Simulation summary

According to PBE, the rock-salt AlN (110) surface (10.0 Å thick layer) has a calculated bandgap energy of 1.1 eV. When bulk AlN (wurtzite, P63mc) is measured, the band gap is 6.1 eV (0 K). At the PBE level, monoclinic GeSnO₄ [C2] shows a calculated bandgap energy of 2.5 eV. At the LDA level, zinc-blende AlP [F4̄3m] shows a calculated bandgap energy of 1.5 eV. Experimentally, AlP (F-43m) has a band gap of 2.45 eV (300 K, indirect). According to HSE06@PBE, a 2D sheet of orthorhombic WO₂Cl₂ [Pmc2₁] (1 layer thick) has a calculated bandgap energy of 3.3 eV. As measured, bulk WO2Cl2 (Cc) has a band gap of 2.8 eV (UV-vis diffuse reflectance). At the HSE06@PBE level, trigonal SnSi₃ [P3] shows a calculated bandgap energy of 0.8 eV. At the PBE level, monoclinic Pb₃GeTeSe₃ [Cm] shows a calculated bandgap energy of 0.3 eV. At the PBE level, the L12 Fe₃Ge (111) surface (4.2 Å thick layer) shows a calculated bandgap energy of 0.0 eV. At the PBEsol level, the trigonal SnCd₂Se₂Te (112̄0) surface [P3̄m1] (4.2 Å thick layer) shows a calculated bandgap energy of 1.3 eV. According to LDA, cubic EuTe [Fm3̄m] has a calculated bandgap energy of 0.0 eV. As measured, it has a band gap of 2.0 eV. At the optB88-vdW level, monoclinic ZrSnS₄ [P2/m] shows a calculated bandgap energy of 0.0 eV. According to HSE03, the (110) surface of chalcopyrite CuInS2 [I-42d] (3.9 Å film) has a calculated bandgap energy of 2.3 eV. When bulk CuInS2 (chalcopyrite, I-42d) is measured, the band gap is 1.55 eV (single crystal, optical absorption). At the PBE0@PBE level, a 2D sheet of CdI2-type HfSe₂ (N = 2 layers) shows a calculated bandgap energy of 1.9 eV. In experiments on bulk HfSe2 (CdI2-type layered hexagonal, P-3m1), the band gap is 1.22 eV (single crystal, 300 K, optical absorption).